{"compound": "CrHfCSi", "space_group": "R3m, rhombohedral", "system": "under an applied pressure of 6 GPa", "method": "PBE+rVV10L", "computed band gap [eV]": 0.0}
{"compound": "MnFe2CoNi8", "space_group": "P4/mmm", "method": "PET-OMat-S (machine-learned potential)", "G_H [GPa]": 91.78, "Young's modulus (Voigt–Reuss–Hill average) [GPa]": 231.4, "stiffness matrix element C11 [GPa]": 226.4, "stiffness matrix element C12 [GPa]": 131.1, "stiffness matrix element C13 [GPa]": 123.7, "stiffness matrix element C33 [GPa]": 239.8}
{"compound": "fcc palladium", "method": "GGA-PBEsol", "volume [Å3/atom]": 15, "observed": "volume = 14.75 Å³/atom (diffraction)"}
{"compound": "Cu₃AuO₈", "space_group": "Amm2, orthorhombic", "system": "under an applied pressure of 8 GPa", "method": "PBEsol+D3(BJ)", "DOS within ~0.4 eV of E_F [states/eV per atom]": 0.567}